| Compound | Symmetry | Case | Functional | Remark | Highest phonon wavenumber at q = 0 (without LO–TO splitting) [1/cm] | measured |
|---|---|---|---|---|---|---|
| WPCl | - | sheet, +2% biaxial strain in its plane | PBE | without LO-TO splitting | 366 | - |
| tetragonal BaO3Ti | - | +0.75% equibiaxial strain in (100) | PBEsol | without LO-TO splitting | 522 | unstrained BaO3Ti (tetragonal perovskite, P4mm): highest zone-centre phonon = 520 cm⁻¹ (powder, 300 K, Raman spectroscopy) |
| Cu6P3As | R-3m | - | PET-OMat-S (machine-learned potential) | without LO-TO splitting | 342 | - |
| AlGa2P2Sb | P3m1 | - | PBE | without LO-TO splitting | 409 | - |
| Al2AsP | R3m | - | GFN1-xTB (tight binding) | without LO-TO splitting | 419 | - |
| MoSeTe | P-3m1 | - | LDA | without LO-TO splitting | 323 | - |
| CGe | P63/mmc | at 1 GPa | LDA | without LO-TO splitting | 899 | - |
| BiTeI | - | sheet, +0.75% biaxial strain in its plane | PET-OMAD-S (machine-learned potential) | without LO-TO splitting | 146 | - |
| Cd2MgTe4Zn | P3m1 | - | MACE-MPA-0+D3(BJ) (machine-learned potential) | without LO-TO splitting | 264 | - |
| ringwoodite (Mg2O4Si) | - | strained +3.6% in shear between [001] and [110] | rigid-ion Morse (force field) | without LO-TO splitting | 883 | unstrained Mg2O4Si (spinel, Fd-3m): highest zone-centre phonon = 837 cm⁻¹ (powder, micro-Raman) |
| L12 Fe3Pt | - | (001) in-plane biaxial strain of +2%, no out-of-plane cell relaxation | r²SCAN | without LO-TO splitting | 252 | - |
| I3Y | - | sheet | PW91 | without LO-TO splitting | 207 | - |
| TiSi | Cmmm | +4.5% biaxial strain in the (001) plane | LDA | without LO-TO splitting | 359 | - |
| rock-salt FNa | - | - | PBE+D3(BJ) | without LO-TO splitting | 253 | highest zone-centre phonon = 250.5 cm⁻¹ |
| SbSe5Ta | Pm | - | MACE-MPA-0 (machine-learned potential) | without LO-TO splitting | 267 | - |
| wurtzite GeSi | - | -0.8% equibiaxial strain in (0001) | PET-OMat-S (machine-learned potential) | without LO-TO splitting | 404 | Si0.5Ge0.5 (diamond-type random alloy, Fd-3m): highest zone-centre phonon = 490 cm⁻¹ (film, 300 K, Raman scattering) |